gallium antimonate [P21/c, #14] / r²SCAN / bulk modulus 205 GPa
Ac2TeSe [R-3m] / r2SCAN+rVV10 / bulk modulus 62 GPa
CaNbN2 [R-3m, #166] / r²SCAN / bulk modulus 206 GPa
Cu2InAlSe2S2 [C2, #5] / r²SCAN / bulk modulus 73 GPa
Ba2MgCd6 [P-3m1] / r²SCAN / bulk modulus 34 GPa
double perovskite LiLa2NbO6 / r²SCAN / bulk modulus 103 GPa
D022 NbAl3 [I4/mmm] / r²SCAN / bulk modulus 136 GPa
Zr2Co [I4/mcm, #140] / r²SCAN / bulk modulus 108 GPa [experimental value: bulk modulus 100 GPa (tetragonal CuAl2-type, 303 K, high-pressure synchrotron XRD)]
Pb5Te6 [C2/m, #12] / r2SCAN+rVV10 / bulk modulus 31 GPa
KCu2VSe4 [Ama2] / r2SCAN+rVV10 / bulk modulus 28 GPa
SrSn(PO4)2 [C2/c, #15] / r²SCAN / bulk modulus 74 GPa
Y3ScO [Pm-3m, #221] / r²SCAN / bulk modulus 66 GPa
Mg3Mo2O7 [Cc, #9] / r2SCAN+U / bulk modulus 176 GPa
rhodium monoarsenide [Pnma, #62] / LDA / bulk modulus 193 GPa
ZnAl4As4Se [R3m, #160] / r²SCAN / bulk modulus 73 GPa
Zn4SeS3 [R3m] / r2SCAN+rVV10 / bulk modulus 78 GPa